| Compound | Method | Calculated lowest direct bandgap [eV] | Calculated band gap with SOC [eV] | observed |
|---|---|---|---|---|
| double perovskite Ba2MgMoO6 | HSE06 | 3.52 | 3.46 | band gap 2.7 eV (powder, diffuse reflectance) |